Relaxed structures from a DFT study of Au on Ti's site in SrTiO3 (Pm-3m)

They can include metastable forms and reference structures, such as a clean host or a free molecule. Learned potentials proposed many of the starting structures, and made any amorphous part.

A periodic cell (AuO36Sr12Ti11, charge -1), relaxed in r2SCAN with forces of up to 0.26 eV/Å left:
60
Lattice="3.9067 7.8133 3.9067 3.9067 3.9067 -7.8133 -3.9067 7.8133 -3.9067" pbc="T T T"
O 0.013 9.904 -9.766
Sr 3.897 7.773 -7.814
O 1.963 9.816 -7.806
Sr 0.009 11.685 -7.838
O 1.913 13.463 -7.791
O 2.161 7.792 -5.95
O 2.081 15.647 -6.038
O 3.869 5.583 -5.899
Ti 1.926 5.842 -5.87
O 0.028 5.999 -5.862
O 0.034 9.579 -5.885
Ti -1.939 9.761 -5.915
Ti 1.965 9.767 -5.876
Ti 5.826 9.813 -5.892
O 3.885 10.051 -5.89
O 3.897 13.521 -5.89
Ti 1.934 13.672 -5.86
O -2.04 7.798 -5.705
O 1.768 11.722 -5.729
O 5.715 15.552 -5.715
O 1.804 3.908 -5.628
O 5.668 8.123 -5.427
Sr 0.039 7.813 -3.971
O -1.936 9.972 -3.962
O 1.969 5.999 -3.896
Sr 3.861 7.795 -3.856
O 1.968 9.62 -3.917
Sr 0 11.732 -3.929
Sr 3.889 11.747 -3.93
O 5.845 13.513 -3.902
O 1.983 13.819 -3.931
Sr 3.888 15.613 -3.922
O 1.966 17.409 -3.898
O 5.885 10.126 -3.848
O 2.212 3.877 -2.113
O -1.5 7.489 -2.131
O 2.114 11.722 -2.143
O 0.028 2.095 -1.968
O 0.071 5.476 -1.954
Ti -1.955 5.796 -1.969
Ti 1.918 5.803 -1.975
O 3.898 9.625 -1.956
Au -1.969 9.755 -1.982
Ti 1.953 9.751 -1.968
Ti 5.866 9.799 -2.017
O 0.033 10.012 -1.975
O 0.027 13.586 -1.992
O 3.912 6.024 -1.917
Ti 1.927 13.652 -1.943
O 1.78 7.803 -1.838
O 1.942 5.699 0.001
Sr -0.036 7.809 -0.039
Sr 3.925 7.814 -0.026
O 1.953 9.909 -0.028
Sr -0.038 11.715 -0.037
Sr 3.883 11.672 -0.021
O 1.934 13.41 -0.041
Sr 0.021 15.642 -0.041
O 2.14 7.873 1.793
Ti 1.941 9.756 1.934

A periodic cell (AuO36Sr12Ti11, charge -1, atomic moments summing to 2 μB), relaxed in r2SCAN with forces of up to 0.11 eV/Å left:
60
Lattice="3.9067 7.8133 3.9067 3.9067 3.9067 -7.8133 -3.9067 7.8133 -3.9067" pbc="T T T"
O 0.009 9.906 -9.77
O 1.975 9.9 -7.822
Sr 0.002 11.685 -7.829
O 1.933 13.399 -7.69
O 2.138 7.806 -6.002
O 2.112 15.61 -6.017
O 3.782 5.567 -5.859
Ti 1.937 5.859 -5.876
O 0 6.047 -5.856
O 0.033 9.604 -5.907
Ti -1.958 9.751 -5.893
Ti 1.96 9.776 -5.867
O 3.913 9.981 -5.885
O 3.922 13.515 -5.86
Ti 1.943 13.669 -5.849
O -2.085 7.814 -5.715
O 1.806 11.695 -5.652
O 5.716 15.601 -5.721
O 5.647 7.939 -5.626
Sr 0.031 7.82 -3.957
O -1.918 10.024 -4.046
O 1.931 6.027 -3.899
Sr 3.88 7.788 -3.882
O 2.001 9.583 -3.919
O 5.886 9.965 -3.894
Sr -0.005 11.734 -3.921
Sr 3.921 11.725 -3.934
O 5.845 13.529 -3.915
O 1.97 13.816 -3.894
Sr 3.898 15.615 -3.916
O 1.969 17.422 -3.93
O 2.126 3.918 -2.165
O -1.706 7.672 -2.187
O 2.193 11.723 -2.11
O 0.011 2.096 -1.975
Ti -1.951 5.832 -1.966
Ti 1.937 5.83 -1.975
O 3.931 9.562 -1.962
Ti 1.977 9.746 -1.968
Au -1.947 9.757 -1.962
Ti 5.852 9.779 -1.978
O 0.141 10.044 -1.972
O 0.019 13.52 -1.966
Ti 1.962 13.639 -1.955
O 0.019 5.631 -1.94
O 3.901 6.01 -1.911
O 1.791 7.807 -1.817
O 5.644 11.701 -1.803
Sr 0.008 3.89 -0.015
O 1.949 5.71 0.004
Sr -0.011 7.807 -0.013
Sr 3.919 7.807 -0.012
O 1.984 9.897 -0.002
Sr 0 11.714 -0.017
Sr 3.894 11.698 0
O 1.947 13.458 -0.019
Sr 0.001 15.619 -0.011
O 2.13 7.826 1.811
Ti 1.942 5.873 1.935
Ti 1.946 9.758 1.937

A periodic cell (AuO36Sr12Ti11, charge +1), relaxed in r2SCAN:
60
Lattice="3.9067 7.8133 3.9067 3.9067 3.9067 -7.8133 -3.9067 7.8133 -3.9067" pbc="T T T"
O 1.842 11.714 -9.568
Sr 3.909 3.92 -7.806
O 1.882 5.973 -7.82
O 2.024 9.637 -7.818
Sr -0.012 11.729 -7.795
O 1.85 13.895 -7.799
O 3.89 5.972 -5.954
O 2.048 11.73 -5.99
Ti 1.901 5.856 -5.861
Ti -1.951 9.781 -5.913
Ti 1.948 9.761 -5.857
O 0.005 9.866 -5.942
O 3.915 13.769 -5.933
O 1.863 7.813 -5.755
O 3.912 9.682 -5.8
O 0.003 13.578 -5.783
Ti 1.965 13.663 -5.808
O 3.911 17.483 -5.803
O 5.768 11.712 -5.737
O 1.862 15.641 -5.729
O 1.887 2.074 -3.894
Sr 0.011 3.91 -3.91
O 2.011 5.753 -3.902
O -2.008 5.987 -3.906
Sr 0.032 7.801 -3.908
Sr 3.883 7.831 -3.902
O -1.841 9.549 -3.922
O 5.923 9.644 -3.911
O 1.898 9.876 -3.913
Sr 0.022 11.717 -3.928
Sr 3.9 11.722 -3.901
O 2.025 13.559 -3.92
Sr 3.903 15.622 -3.903
O -1.827 11.734 -2.158
O 2.051 7.818 -2.063
O 5.941 11.716 -2.058
O 2.056 15.617 -2.089
O 0.003 5.947 -2.013
Ti 1.967 5.872 -1.954
Au -1.949 9.77 -1.955
Ti 2.012 9.775 -1.951
Ti 5.9 9.756 -1.99
O 3.898 9.862 -2.021
O 0.004 13.78 -2.012
Ti -1.929 5.817 -1.937
O 0.022 9.658 -1.853
O 3.923 13.583 -1.887
Ti 1.919 13.687 -1.917
O 1.867 3.9 -1.824
O 1.877 11.729 -1.85
Sr -0.002 3.916 -0.009
O 1.893 5.996 0.004
Sr 0.008 7.808 0.007
Sr 3.919 7.818 -0.006
O 2.034 9.661 0.004
Sr 0.012 11.708 -0.004
O 2.05 11.736 1.83
Ti 1.937 5.904 1.938
O 3.906 9.672 2.025
Ti 1.96 9.765 1.955

A periodic cell (AuO36Sr12Ti11, charge -3), relaxed in r2SCAN with forces of up to 0.23 eV/Å left:
60
Lattice="3.9067 7.8133 3.9067 3.9067 3.9067 -7.8133 -3.9067 7.8133 -3.9067" pbc="T T T"
O 0.001 9.978 -9.619
Au 1.993 12.837 -9.229
O 2.09 9.885 -7.861
Sr 0.002 7.806 -7.77
Sr 3.791 15.527 -7.825
Sr -0.144 11.641 -7.699
O 1.743 13.995 -7.627
O 3.702 5.802 -6.146
O 2.048 7.879 -5.966
O -0.003 9.662 -6.027
O 3.884 13.498 -6.044
Ti 1.954 5.838 -5.851
Ti 1.983 9.786 -5.9
O 5.679 7.962 -5.8
Ti -1.973 9.73 -5.768
O 3.901 9.982 -5.795
O 1.759 11.761 -5.85
Ti 1.939 13.666 -5.798
Ti 5.839 13.696 -5.826
O 5.653 15.612 -5.766
O 2.169 15.677 -5.752
O -0.048 6.127 -5.678
Sr 3.897 7.822 -3.979
O 1.93 9.738 -3.98
O -1.799 9.943 -4.03
Sr -0.012 3.911 -3.857
O 2.08 5.966 -3.906
Sr 0.138 7.93 -3.936
O 6.003 9.864 -3.89
Sr -0.03 11.675 -3.853
Sr 3.936 11.685 -3.928
Sr 7.753 11.738 -3.911
O 5.574 13.611 -3.935
O 2.114 13.727 -3.888
O -1.865 7.519 -2.799
O 3.974 9.558 -2.104
O 2.294 11.727 -2.121
O 0.02 13.529 -2.104
O 2.044 3.972 -2.034
O -0.012 5.734 -2.045
Ti -1.966 5.838 -1.978
Ti 1.957 5.869 -1.931
O 1.808 7.841 -1.912
Ti 5.85 9.746 -1.906
Ti 1.969 9.801 -1.933
O 0.211 10.093 -1.939
O 5.626 11.752 -1.879
Ti 1.991 13.613 -1.889
O 1.756 15.633 -1.9
O -0.042 2.127 -1.795
O 3.88 6.027 -1.756
O 1.776 13.254 -0.068
O 1.847 5.844 -0.007
Sr 3.936 7.826 0.034
O 5.709 9.801 0
O 2.124 9.854 -0.011
Sr 0.118 3.845 0.101
Sr 0.193 7.719 0.105
O 2.115 7.865 1.879
Ti 2.014 5.804 1.985

A periodic cell (AuO36Sr12Ti11, charge -2, atomic moments summing to 1 μB), relaxed in r2SCAN with forces of up to 0.16 eV/Å left:
60
Lattice="3.9067 7.8133 3.9067 3.9067 3.9067 -7.8133 -3.9067 7.8133 -3.9067" pbc="T T T"
Sr 0.03 11.718 -11.679
O -0.023 9.884 -9.746
O 1.967 9.941 -7.821
Sr 0.019 11.687 -7.806
Sr 3.905 15.607 -7.788
O 1.931 13.386 -7.667
O 2.143 7.825 -6.001
O 2.086 15.619 -6.028
Ti 1.965 5.872 -5.853
O -0.018 6.065 -5.87
O 0.008 9.582 -5.922
Ti -1.92 9.734 -5.854
O 3.854 10.136 -5.889
O 3.779 5.559 -5.821
Ti 2.003 9.814 -5.845
O 3.892 13.499 -5.833
Ti 1.964 13.668 -5.828
O -2.118 7.814 -5.686
O 5.415 8.107 -5.678
O 5.653 15.567 -5.713
O 1.705 11.716 -5.645
Sr 0.053 7.831 -3.965
O -1.912 10.048 -4.032
O 1.901 6.035 -3.903
O 1.981 9.587 -3.927
O 5.887 10.013 -3.885
Sr -0.008 11.75 -3.884
Sr 3.956 11.747 -3.914
O 5.852 13.529 -3.897
O 1.929 13.845 -3.89
Sr 3.895 15.614 -3.901
O 1.931 17.422 -3.923
Sr 3.876 7.783 -3.849
O -1.749 7.521 -2.387
O 2.144 3.928 -2.161
O 2.202 11.726 -2.173
O 0.003 2.128 -1.954
Ti 1.954 5.825 -1.951
O 3.914 9.558 -1.958
Ti 1.976 9.752 -1.956
Ti 5.866 9.788 -1.958
O -0.008 13.495 -1.951
O 0.012 5.567 -1.918
Ti -1.921 5.815 -1.937
O 3.87 6.05 -1.924
O 1.733 7.825 -1.851
Au -1.918 9.766 -1.924
O 0.152 10.111 -1.945
Ti 1.976 13.611 -1.918
O 5.623 11.707 -1.79
O 1.932 13.33 -0.053
Sr 0.041 3.893 0.031
O 1.947 5.768 -0.013
Sr 0.013 7.84 -0.009
Sr 3.928 7.809 0.006
O 1.98 9.914 -0.003
Sr 3.919 11.683 0.022
O 2.125 7.874 1.799
Ti 1.966 5.903 1.966
Ti 1.988 9.77 1.965

A periodic cell (AuO36Sr12Ti11, atomic moments summing to 1 μB), relaxed in r2SCAN with forces of up to 0.11 eV/Å left:
60
Lattice="3.9067 7.8133 3.9067 3.9067 3.9067 -7.8133 -3.9067 7.8133 -3.9067" pbc="T T T"
O 0.009 9.878 -9.762
O 1.974 9.865 -7.815
Sr -0.009 11.687 -7.82
O 1.942 13.464 -7.785
Sr 3.895 15.622 -7.821
O 2.136 7.797 -5.972
O 2.078 15.63 -6.006
O 3.887 5.597 -5.868
Ti 1.926 5.849 -5.884
O 0.029 5.993 -5.862
O 0.027 9.612 -5.883
Ti -1.957 9.754 -5.91
Ti 1.956 9.764 -5.868
O 3.905 9.989 -5.871
O 3.914 13.532 -5.872
Ti 1.94 13.665 -5.833
O 1.813 3.894 -5.693
O -2.047 7.798 -5.721
O 1.806 11.719 -5.721
O 5.735 15.592 -5.725
O 5.648 7.964 -5.614
Sr 0.033 7.808 -3.962
O 1.96 5.993 -3.902
Sr 3.873 7.798 -3.882
O 1.975 9.618 -3.915
O -1.93 9.962 -3.943
O 5.88 9.977 -3.887
Sr 0.001 11.73 -3.933
Sr 3.907 11.73 -3.923
O 5.862 13.529 -3.907
O 1.974 13.809 -3.924
Sr 3.899 15.616 -3.918
O 1.963 17.429 -3.896
O -1.682 7.646 -2.173
O 2.137 3.893 -2.093
O 2.122 11.72 -2.121
O 0.02 2.081 -1.962
O 0.031 5.623 -1.953
Ti -1.949 5.815 -1.954
Ti 1.936 5.835 -1.985
O 3.904 9.62 -1.956
Au -1.944 9.755 -1.959
Ti 1.982 9.754 -1.969
Ti 5.876 9.771 -2.007
O 0.041 10.009 -1.962
O 0.02 13.551 -1.972
O 3.91 6.002 -1.931
Ti 1.926 13.65 -1.933
O 1.802 7.814 -1.84
Sr -0.002 3.892 -0.016
O 1.952 5.74 -0.002
Sr -0.007 7.798 -0.02
Sr 3.91 7.806 -0.017
O 1.969 9.899 -0.011
Sr 3.901 11.694 -0.016
O 1.954 13.452 -0.023
Sr 0.008 15.623 -0.025
O 2.116 7.834 1.818
Ti 1.928 5.889 1.913
Ti 1.942 9.757 1.931

A periodic cell (AuO36Sr12Ti11, charge -3), relaxed in r2SCAN with forces of up to 0.20 eV/Å left:
60
Lattice="3.9067 7.8133 3.9067 3.9067 3.9067 -7.8133 -3.9067 7.8133 -3.9067" pbc="T T T"
Ti 1.968 9.72 -9.748
Au 2.001 13.024 -9.054
O 2.11 5.921 -7.853
O 1.74 9.786 -7.872
O -1.833 9.886 -7.835
Sr 3.994 7.708 -7.709
Sr -0.157 11.63 -7.696
O 2.074 14.318 -7.562
O 3.891 9.657 -6.074
O 2.046 11.74 -5.982
O 3.877 17.45 -6.041
O 1.726 7.865 -5.882
Ti 1.938 5.845 -5.822
Ti -1.97 9.735 -5.801
Ti 1.964 9.744 -5.844
Ti 5.898 9.683 -5.808
O 5.752 11.746 -5.796
Ti 1.958 13.654 -5.814
Ti 5.862 13.656 -5.828
O 3.69 6.107 -5.711
O -0.018 9.901 -5.722
O 3.877 13.732 -5.647
O 1.826 15.662 -5.557
O -2.212 9.753 -4.057
O 2.217 9.801 -4
O 1.649 5.823 -3.919
Sr -0.049 7.809 -3.91
Sr 3.919 7.805 -3.892
O 5.679 9.695 -3.899
Sr -0.066 11.656 -3.86
Sr 3.919 11.688 -3.888
Sr 7.751 11.76 -3.898
O 1.672 13.579 -3.914
Sr 3.897 15.634 -3.911
O -2.055 7.584 -2.483
O 0.183 9.721 -2.347
O 3.848 13.617 -2.251
O 3.859 5.741 -2.168
O 2.059 7.79 -2.051
O -1.824 11.844 -2.091
Ti 1.917 9.743 -1.961
O 1.896 11.7 -2.01
O 5.911 11.735 -2.025
Ti 1.983 13.639 -1.955
O 2.045 15.617 -2.044
O 1.824 3.931 -1.945
Ti 1.952 5.845 -1.935
Ti 5.846 9.707 -1.908
O 3.923 9.85 -1.824
O 0.004 13.813 -1.759
O -0.021 5.931 -1.739
Sr 0.091 11.753 -0.066
O 2.177 13.492 -0.093
O 2.13 5.964 -0.033
Sr 3.905 7.787 0.028
O 1.733 9.709 -0.035
Sr 3.911 11.648 0.007
Sr 0.179 7.661 0.137
O 3.857 9.672 1.71
O 2.002 11.686 1.878

A periodic cell (AuO78Sr26Ti25, charge -1), relaxed in r2SCAN:
130
Lattice="11.72 3.9067 0 0 11.72 -3.9067 3.9067 0 11.72" pbc="T T T"
O 2.357 11.407 -2.194
Ti 1.95 9.713 -1.953
Ti 9.748 9.761 -1.973
O 9.905 11.723 -2.04
Ti 9.767 13.681 -1.961
O 3.968 9.419 -1.928
Ti 5.823 9.739 -1.942
O 7.827 9.901 -1.942
O 5.689 11.707 -1.87
O 7.8 13.504 -1.946
O 11.717 13.805 -1.942
O 1.813 7.724 -1.784
O 1.943 2.178 -0.034
Sr 3.928 3.92 -0.017
Sr 7.822 3.908 -0.008
O 1.953 5.676 0.023
O 9.756 5.763 0.005
O 5.901 5.946 0.008
Sr 3.922 7.793 0.025
Sr 7.812 7.828 0.016
Sr 11.707 7.818 -0.008
O 5.878 9.675 0.009
O 1.947 9.888 0.015
O 9.772 9.862 0.016
Sr 3.884 11.702 -0.014
Sr 7.818 11.703 -0.004
Sr 11.693 11.735 0.005
O 9.76 13.589 0.009
O 2.098 7.893 1.84
O 5.996 11.732 1.847
Au 1.943 1.957 1.949
O 6.034 3.914 1.861
O 11.681 5.631 1.943
O 3.94 5.793 1.943
O 9.938 7.824 1.882
Ti 1.961 9.769 1.945
Ti 9.788 9.779 1.948
Ti 5.871 1.946 1.954
O 3.944 2.179 1.955
Ti 1.938 5.908 1.952
Ti 5.853 5.852 1.966
Ti 9.744 5.855 1.963
O 7.84 6.026 1.972
O 7.825 9.653 1.967
Ti 5.872 9.771 1.97
O 3.922 9.916 1.967
O 11.697 10.032 1.954
O 11.714 13.58 1.961
Ti 9.756 13.668 1.958
O 9.592 3.904 2.075
O 5.769 7.827 2.063
O 9.603 11.746 2.053
O 1.777 4.219 2.42
O 1.942 1.732 3.945
O 5.874 2.045 3.912
Sr 3.894 3.924 3.901
Sr 7.802 3.904 3.927
Sr 11.698 3.891 3.937
O 5.866 5.726 3.904
O 9.773 5.951 3.919
Sr 7.822 7.825 3.905
Sr 3.934 7.851 3.905
O 9.769 9.687 3.919
O 5.867 9.896 3.912
Sr 3.908 11.716 3.911
Sr 7.809 11.712 3.913
Sr 11.705 11.756 3.922
O 13.671 13.557 3.937
O 9.777 13.769 3.915
Sr 11.666 7.808 3.97
O 13.702 10.125 3.983
O 5.97 7.792 5.679
O 13.764 7.836 5.712
Ti 5.857 1.949 5.85
O 9.875 3.915 5.779
Ti 13.678 9.801 5.821
O 9.865 11.721 5.792
O 3.913 1.86 5.866
O 7.809 2.098 5.882
O 7.818 5.753 5.861
Ti 5.859 5.865 5.864
Ti 9.768 5.851 5.87
Ti 13.675 5.86 5.875
O 3.915 5.964 5.886
O 11.719 5.967 5.887
O 9.677 7.814 5.947
O 3.911 9.663 5.865
O 11.724 9.68 5.873
Ti 5.86 9.754 5.894
Ti 9.771 9.768 5.863
O 7.817 9.858 5.872
Ti 9.768 13.688 5.861
Ti 13.678 13.668 5.861
O 11.724 13.787 5.868
O 5.756 3.903 5.98
O 13.572 3.923 6.026
O 5.773 11.705 6.031
O 13.579 11.755 6.096
O 5.854 1.804 7.829
Sr 3.902 3.917 7.808
Sr 7.82 3.911 7.808
Sr 11.72 3.904 7.821
O 9.75 5.766 7.822
O 5.879 5.983 7.813
O 13.688 6.002 7.808
Sr 3.894 7.786 7.816
Sr 7.824 7.779 7.804
Sr 11.738 7.822 7.812
O 5.84 9.476 7.787
O 13.679 9.646 7.838
O 9.775 9.841 7.822
Sr 3.914 11.71 7.815
Sr 7.875 11.725 7.755
Sr 11.71 11.707 7.83
O 9.778 13.584 7.817
O 13.676 13.83 7.842
O 5.989 3.888 9.604
Ti 5.861 1.962 9.749
O 13.806 3.912 9.671
O 11.738 5.691 9.745
O 9.99 7.782 9.691
O 7.82 1.843 9.764
O 3.907 2.059 9.76
O 3.91 5.693 9.776
Ti 5.848 5.854 9.78
Ti 9.781 5.872 9.775
Ti 13.673 5.857 9.778
O 7.834 5.964 9.801
O 9.662 3.898 9.866
O 13.543 7.802 9.894

A periodic cell (AuO78Sr26Ti25, charge +1), relaxed in r2SCAN:
130
Lattice="11.72 3.9067 0 0 11.72 -3.9067 3.9067 0 11.72" pbc="T T T"
O 2.028 7.835 -2.081
O 0.003 5.94 -1.976
Ti 1.981 9.703 -1.954
O 3.907 9.845 -1.975
Ti 5.875 9.775 -1.952
Ti 9.771 9.767 -1.96
O 5.945 11.722 -2.035
Ti 9.811 13.67 -1.955
O 7.795 13.758 -1.992
O 5.798 7.815 -1.872
O 7.816 9.692 -1.932
O 9.679 11.723 -1.865
O 11.713 13.591 -1.922
O 1.837 11.705 -1.779
O 1.997 1.783 -0.017
O 5.828 2.036 0.001
Sr 3.926 3.903 -0.024
Sr 7.816 3.905 -0.009
O 5.905 5.776 0.004
O 1.924 5.997 -0.001
O 9.721 5.953 -0.008
Sr 3.918 7.817 -0.002
Sr 7.802 7.823 0
Sr 11.71 7.82 0
O 1.982 9.63 0.002
O 9.792 9.68 -0.001
O 5.836 9.859 0.002
Sr 3.917 11.711 0.003
Sr 7.828 11.709 0.003
Sr 11.708 11.719 0.002
O 9.718 13.757 -0.003
O 2.072 3.921 1.777
O 2.017 11.711 1.832
Ti 5.923 1.955 1.931
O 9.84 3.906 1.863
O 3.911 5.946 1.921
O 11.703 5.977 1.901
O 5.947 7.812 1.865
Ti 1.948 9.807 1.946
O 7.811 9.846 1.933
O 9.832 11.719 1.876
O 11.721 13.73 1.911
O 3.925 1.835 2.005
Au 1.954 1.953 1.953
O 5.784 3.908 2.044
O 7.829 5.774 1.989
Ti 1.925 5.922 1.955
Ti 5.812 5.86 1.957
Ti 9.7 5.855 1.976
O 9.679 7.812 2.033
O 3.903 9.685 1.976
O 11.719 9.685 1.977
Ti 5.858 9.762 1.96
Ti 9.755 9.757 1.954
O 7.812 13.609 2.007
Ti 9.763 13.67 1.952
O 1.875 7.791 2.082
O 5.79 11.722 2.064
O 5.907 1.859 3.914
O 1.91 2.124 3.922
Sr 3.906 3.914 3.907
Sr 7.81 3.906 3.916
Sr 11.7 3.91 3.929
O 1.982 5.736 3.905
O 9.797 5.78 3.906
O 5.836 5.953 3.905
Sr 3.902 7.825 3.918
Sr 7.799 7.815 3.916
Sr 11.697 7.827 3.918
O 5.879 9.662 3.909
O 9.745 9.839 3.908
Sr 3.904 11.708 3.91
Sr 7.822 11.708 3.893
Sr 11.705 11.733 3.918
O 9.81 13.603 3.905
O 13.645 13.773 3.903
O 5.913 11.724 5.736
Ti 5.855 1.947 5.818
O 3.908 2.009 5.832
O 5.917 3.903 5.769
O 7.812 5.912 5.831
O 9.82 7.812 5.789
O 3.907 9.823 5.837
O 11.722 9.819 5.834
O 13.722 11.72 5.758
O 9.709 3.907 5.934
O 3.907 5.804 5.884
O 11.721 5.794 5.897
Ti 5.862 5.856 5.862
Ti 9.767 5.858 5.871
Ti 13.671 5.88 5.926
O 7.812 9.716 5.886
Ti 5.861 9.761 5.866
Ti 9.769 9.765 5.861
Ti 13.675 9.769 5.854
O 9.713 11.722 5.933
O 11.721 13.625 5.89
Ti 9.762 13.675 5.851
Ti 13.671 13.676 5.859
O 5.81 7.815 5.963
O 13.619 7.81 5.982
O 5.823 2.072 7.832
Sr 3.91 3.916 7.809
Sr 7.821 3.906 7.798
Sr 11.711 3.907 7.829
O 13.709 5.743 7.794
O 5.887 5.761 7.817
O 9.726 5.933 7.815
Sr 3.909 7.802 7.805
Sr 7.828 7.8 7.805
Sr 11.714 7.822 7.829
O 9.788 9.692 7.814
O 5.834 9.89 7.817
O 13.653 9.871 7.812
Sr 3.907 11.71 7.814
Sr 7.836 11.704 7.803
Sr 11.735 11.717 7.803
O 13.695 13.582 7.814
Ti 5.861 1.93 9.7
O 7.811 2.017 9.728
O 9.82 3.907 9.692
O 11.721 5.921 9.715
O 13.743 7.812 9.659
O 3.905 1.901 9.793
Ti 5.864 5.82 9.774
O 7.812 5.808 9.808
Ti 9.77 5.865 9.771
Ti 13.68 5.861 9.81
O 5.799 3.916 9.888
O 13.619 3.911 9.858

A periodic cell (AuO78Sr26Ti25, charge -3), relaxed in r2SCAN:
130
Lattice="11.72 3.9067 0 0 11.72 -3.9067 3.9067 0 11.72" pbc="T T T"
O 2.06 11.445 -2.723
O 3.93 9.608 -2.053
O 7.885 13.505 -2.092
Ti 1.949 9.743 -1.968
Ti 5.861 9.766 -1.965
Ti 9.78 9.763 -1.968
Ti 9.752 13.667 -1.969
O 1.811 7.799 -1.904
O 7.825 9.893 -1.857
O 5.755 11.713 -1.924
O 9.932 11.731 -1.937
O 11.736 13.812 -1.841
O 2.114 2.116 -0.162
Sr 7.823 3.897 -0.037
Sr 11.698 3.941 -0.008
O 1.839 5.849 -0.042
O 5.974 5.934 -0.035
O 9.519 5.855 -0.046
Sr 3.921 7.798 -0.005
Sr 7.818 7.827 -0.003
O 5.78 9.694 -0.023
O 9.879 9.809 -0.009
O 2.093 9.853 -0.042
Sr 7.839 11.728 -0.02
Sr 11.734 11.706 -0.007
O 9.664 13.691 0.002
Sr 3.864 3.864 0.056
Sr 11.82 7.729 0.067
Sr 4.102 11.614 0.119
O 11.528 5.819 1.676
O 3.917 5.771 1.812
O 7.816 9.672 1.833
O 6.014 11.732 1.843
O 11.726 13.585 1.817
O 6.133 3.943 1.851
Ti 1.974 5.807 1.94
Ti 9.776 5.844 1.947
O 2.093 7.89 1.889
O 9.858 7.869 1.928
Ti 1.973 9.756 1.924
Ti 9.801 9.761 1.924
Ti 5.858 1.966 1.971
O 4.108 2.248 1.962
O 9.586 3.911 1.966
O 1.781 4.063 1.952
Ti 5.896 5.834 1.961
O 5.713 7.84 2.001
Ti 5.901 9.744 1.986
O 3.916 9.945 2.04
O 11.702 9.989 2.047
O 9.612 11.751 1.96
Ti 9.743 13.654 1.969
O 7.767 6.091 2.067
Au 1.981 1.174 2.527
Sr 11.705 7.827 3.829
O 6.034 2.017 3.889
Sr 3.845 3.86 3.873
Sr 7.801 3.919 3.908
O 5.707 5.74 3.871
O 2.068 5.92 3.923
O 9.871 5.887 3.909
Sr 3.919 7.796 3.888
Sr 7.85 7.84 3.895
O 9.663 9.767 3.892
O 5.983 9.86 3.866
Sr 3.921 11.716 3.936
Sr 7.807 11.714 3.889
Sr 11.746 11.739 3.905
O 9.928 13.704 3.881
O 13.582 13.694 3.875
Sr 11.553 3.807 4.005
O 1.82 2.391 4.094
O 5.973 7.79 5.609
O 3.917 1.833 5.731
O 7.799 5.764 5.72
O 3.914 9.666 5.698
O 11.724 9.662 5.736
O 13.535 3.956 5.828
Ti 5.862 5.882 5.838
Ti 9.785 9.779 5.834
O 9.899 11.726 5.8
Ti 9.778 13.697 5.849
Ti 13.689 13.668 5.841
Ti 5.858 1.964 5.885
O 5.744 3.914 5.908
O 9.853 3.925 5.859
Ti 13.674 5.843 5.888
Ti 9.772 5.873 5.874
O 9.654 7.828 5.873
Ti 5.863 9.744 5.891
Ti 13.693 9.745 5.857
O 7.825 9.878 5.939
O 5.756 11.689 5.915
O 13.557 11.755 5.868
O 11.747 13.806 5.913
O 7.825 2.097 5.981
O 3.904 6.008 5.961
O 11.693 5.974 6.032
O 13.806 7.882 6.033
O 5.76 9.399 7.709
Sr 7.92 11.792 7.743
O 5.742 1.866 7.756
Sr 3.936 3.882 7.832
Sr 7.813 3.929 7.803
Sr 11.733 3.902 7.796
O 9.595 5.848 7.798
O 13.804 5.872 7.831
O 5.968 5.988 7.764
Sr 3.873 7.777 7.825
Sr 7.821 7.819 7.796
Sr 11.74 7.837 7.805
O 9.886 9.816 7.791
O 13.549 9.853 7.831
Sr 11.726 11.724 7.79
O 9.755 13.636 7.754
O 13.815 13.701 7.798
O 7.854 1.836 9.58
O 5.973 3.936 9.595
O 3.903 5.733 9.629
O 11.697 5.74 9.577
O 13.788 3.915 9.744
O 9.909 7.815 9.686
Ti 5.876 1.942 9.816
O 9.65 3.916 9.772
Ti 5.867 5.858 9.758
Ti 9.774 5.873 9.763
Ti 13.668 5.864 9.772
O 13.54 7.826 9.756
O 3.889 2.063 9.867
O 7.808 5.993 9.853
